Calculated properties

Calculations on HfTiNb2N4 in P2/m, no. 10 (under uniaxial strain of -1% in the [010] direction) with PBEsol yield a volume of 10.4 Å³ per atom. Calculations on Ca2CoAg in P4/mmm, no. 123 with optB88-vdW yield a volume of 21.7 Å³ per atom. With PET-MAD-S 1.6 (machine-learned potential), we obtain for ordered Ge1.5Si1.5N4 in Imm2, no. 44 ((001) biaxial strain, ε = -0.75%) a volume of 8.9 Å³ per atom. With PBE, we obtain for Pb2GeSe3 in P3m1, no. 156 (P3m1-ordered, unlike-pair fraction 33%) a volume of 27.6 Å³ per atom. With PBEsol, we obtain for Ba2ZrTiO6 in Fm-3m, no. 225 ((001) biaxial strain, ε = +1%) a volume of 13.7 Å³ per atom. Calculations on CdMnSeTe in Cm with SevenNet-l3i5 (machine-learned potential) yield a volume of 30.7 Å³ per atom. With RPBE+D3, we obtain for Cd2SSe in P-4m2 a volume of 27.1 Å³ per atom. Calculations on Ti6GaSb in P-6m2 (at 7.5 GPa) with PBE yield a volume of 16.2 Å³ per atom. With PET-OMAD-S (machine-learned potential), we obtain for germanium in Ia-3, no. 206 a volume of 20.9 Å³ per atom. When Ge (Fd-3m) is measured, the volume is 22.63 Å³/atom (diffraction). Calculations on AlB2N3 in Amm2, no. 38 with PET-OMAD-S+D3(BJ) (machine-learned potential) yield a volume of 10.7 Å³ per atom. With MACE-MPA-0 (machine-learned potential), we obtain for Ag9InSnBi in Amm2, no. 38 (under uniaxial strain of +0.75% in the [100] direction) a volume of 20.1 Å³ per atom. With PBE, we obtain for zinc-blende GaBi in F-43m a volume of 33.6 Å³ per atom. Calculations on Hg2ZnTe3 in C2, no. 5 with r2SCAN+SOC yield a volume of 30.8 Å³ per atom. With rigid-ion Morse (force field), we obtain for cobalt monoxide in R3m, no. 160 (remark: doubtful) a volume of 12.0 Å³ per atom. Experimentally, CoO (Fm-3m) has a volume of 9.65 Å³/atom (diffraction). With CHGNet 0.3.0 (machine-learned potential), we obtain for MnPd2 in Pnma, no. 62 (under uniaxial strain of +1.5% in the [001] direction) (remark: doubtful: it relaxed to a cell whose proportions differ from the given one's by over 8%) a volume of 15.2 Å³ per atom. With EAM (force field), we obtain for CoAg3 in Cmmm, no. 65 a volume of 16.0 Å³ per atom. With Tersoff (force field), we obtain for Ge3Si in P-4m2 a volume of 21.9 Å³ per atom. Calculations on ordered InAs0.75Sb0.25 in Cm, no. 8 with PBEsol yield a volume of 29.8 Å³ per atom. With r2SCAN+rVV10, we obtain for LaBi in Fm-3m a volume of 36.5 Å³ per atom. Calculations on Sb2O3 in P-3m1 with r2SCAN yield a volume of 14.1 Å³ per atom. Experiment gives Sb2O3 (Fd-3m) a volume of 17.10 Å³/atom (diffraction). Calculations on CdZnSn4O10 in Amm2, no. 38 ((010) biaxial strain, ε = +2%) with LDA yield a volume of 13.5 Å³ per atom. Calculations on BaPbSn2O6 in Imm2, no. 44 with MACE-MPA-0 (machine-learned potential) yield a volume of 14.4 Å³ per atom. With PET-OMAD-S (machine-learned potential), we obtain for SrTiSi2 in Pmc2_1, no. 26 (under 2 GPa pressure) a volume of 20.9 Å³ per atom. Calculations on orthorhombic tridymite (SiO2) in C2221 with PBE yield a volume of 15.7 Å³ per atom. As measured, it has a volume of 15.08 Å³/atom (diffraction).